{"compound": "Na₃NbSe₄", "space_group": "I4̄3m", "method": "GGA-PBEsol", "remark": "doubtful", "relative permittivity εr (electronic contribution, averaged over directions)": 6.339, "zero-frequency electronic refractive index (directional average)": 2.518}
{"compound": "cubic RbCdF3", "space_group": "Pm-3m", "system": "+0.75% shear strain between [001] and [110]", "method": "GGA-PBE", "relative permittivity εr (electronic contribution, averaged over directions)": 2.427, "zero-frequency electronic refractive index (directional average)": 1.558}
{"compound": "rock-salt CaO", "space_group": "Fm-3m", "method": "GGA-PBEsol", "relative permittivity εr (electronic contribution, averaged over directions)": 3.847, "zero-frequency electronic refractive index (directional average)": 1.961, "birefringence n∥ − n⊥ relative to the optic axis": 0.000, "measured": "electronic permittivity 3.27, refractive index 1.84 (lime, average index)"}
{"compound": "boron monophosphide (BP)", "space_group": "F4̄3m", "system": "in the unit cell of BAs", "method": "GGA-PBEsol", "relative permittivity εr (electronic contribution, averaged over directions)": 9.543, "measured": "unstrained BP (zincblende, F-43m): electronic permittivity 8.6"}